Calculated properties

Compound; Symmetry; Theory; Result; expt.
BiIn2Pu; P4/mmm, tetragonal; DFT (r2SCAN); formation energy -0.45 eV per atom; -
thorium digermanide(130) slab; Cmcm, orthorhombic; DFT (r2SCAN); specific surface energy 0.98 J m-2; -
GaLaBaO4; P212121, orthorhombic; DFT (r2SCAN); mean atomic volume 15.3 Å^3/atom; volume = 15.42 Å³/atom (diffraction)
half-Heusler MgAuSn; F-43m; the Boltzmann equation for a metal (on r²SCAN's electron-phonon coupling, with PBEsol's spin-orbit correction); "electron mean free path λ (300 K) 15.3 nm; phonon-limited electrical resistivity at 300 K (r2SCAN, including any spin-orbit correction) 8.54 uOhm cm; r2SCAN resistivity of a square wire of width 8 nm at 300 K, including any spin-orbit correction 22.0 uOhm cm; r2SCAN Drude scattering time τ of electrons at 300 K, including any SOC correction 13.9 fs; maximum-to-minimum directional resistivity ratio from r2SCAN with any spin-orbit coupling correction 1.00; phonon-limited resistivity at 300 K along the most conductive direction (r2SCAN, with any spin-orbit correction) 8.54 uOhm cm"; -
Al4Co5Mn(11-20) slab; R-3m, rhombohedral; DFT (r2SCAN); specific surface energy 2.36 J m-2; -
CaCdZn2S4; I-42m; DFT (r2SCAN); theoretical band-gap energy 2.48 eV; -
Bi4Se3S3(012) slab; Pmc21, orthorhombic; r²SCAN+rVV10; specific surface energy 0.40 J m-2; -
In2BaSb4; Pnma, orthorhombic; r²SCAN+rVV10; formation energy -0.50 eV per atom; -
SnHgAg2Te4; I-4, tetragonal; hybrid DFT (HSE06); "theoretical minimum direct energy gap 0.50 eV; theoretical E_gap with SO coupling 0.24 eV"; -
popovite (Cu5O10As2); -; harmonic phonons in HSE06 (with PBEsol+U's Born charges); "1D u_rms (O, 298 K, HSE06) 0.099 angstrom; average vibrational frequency of oxygen atoms with the HSE06 hybrid functional 474 1/cm"; -
Na6OTe2; P-3m1, trigonal; DFT (r2SCAN); "G 17 GPa; modulus of elasticity 42 GPa"; -
ZnSiAs2; P-4m2; r²SCAN+rVV10; formation energy -0.22 eV per atom; ZnSiAs2 (I-42d): formation enthalpy = -92.9 kJ/mol
InSb3Se6; P21/m, monoclinic; r²SCAN's bands fitted to HSE06's (with spin-orbit coupling); input bandgap (HSE06+SOC) 0.60 eV; -
Au2CaO4; I41/a, tetragonal; QSGW; minimum direct band gap (QSGW) 4.32 eV; -
Os4Sc11; Fm-3m, cubic; DFT (r2SCAN); theoretical band-gap energy 0.00 eV; -
MoAl2O6; P42/mnm, tetragonal; DFT (r2SCAN); "lattice thermal conductivity κa at 600 K from r2SCAN BTE calculations 5.80 W/mK; κph(600 K) parallel to b from the Peierls–Boltzmann equation at the r²SCAN level 5.80 W/mK; lattice contribution to the c-axis thermal conductivity at 600 K from Boltzmann transport theory at the r2SCAN level 5.04 W/mK; κ-weighted median phonon MFP (r2SCAN, BTE, 600 K) 11.1 nm; r2SCAN-BTE orientationally averaged lattice thermal conductivity at 600 K in the isotopically pure limit 5.59 W/mK; r2SCAN BTE 4ph share of heat-carrying phonon scattering at T = 600 K 8.9 %"; -
ZrSb; P213; r²SCAN, intrinsic part, bands filled at 300 K; "r2SCAN spin Hall conductivity with spin polarization parallel to the spin current 96 ħ/e S/cm; spin-Hall conductivity (SHC) at the r²SCAN level -287 ħ/e S/cm"; -
Ge4Te3S; Pmn21; r²SCAN+rVV10; mean atomic volume 25.8 Å^3/atom; -
Bi2Au; Pa-3, cubic; DFT (r2SCAN); intrinsic resistivity at 300 K 29.7 uOhm cm; -
BiSc5Sb4; C2/m, monoclinic; DFT (r2SCAN); "density 5.93 g/cm3; energy relative to competing phases 4 meV/atom; cohesive energy Ec 4.32 eV per atom; DOS at EF 0.15 per eV per atom"; -
Be2C; Fm-3m; derived from AMSET without the carriers' screening of phonons (r²SCAN's bands fitted to HSE06's, with spin-orbit coupling), and from the phonons' Boltzmann equation (r²SCAN+rVV10); ZT at optimal n-type doping (T = 300 K, calculated κL) 0.0094; -
CsCl-type CdLa; -; DFT (r2SCAN); "plasma frequency anisotropy ωp,mid/ωp,max along the principal axes 1; solar absorptance of a flat surface 40 %; light transmittance τv of a layer of thickness 200 nm under daylight illumination 0.00 %; negative of the ratio of the real to the imaginary part of the permittivity at 555 nm 0.39; reflectivity at 555 nm 60 %; difference in %R between polarizations (λ = 555 nm) 0 points"; -
NiBa3O4; R-3c, rhombohedral; DFT (r2SCAN); wavenumber of the lowest optical phonon at the Γ point -454 1/cm; -
PbCaSr; Pnma, orthorhombic; derived from AMSET without the carriers' screening of phonons (r²SCAN's bands fitted to HSE06's, with spin-orbit coupling), and from the phonons' Boltzmann equation (r²SCAN); ZT_max (p-type, T = 900 K, κph scaled from 300 K) 0.64; -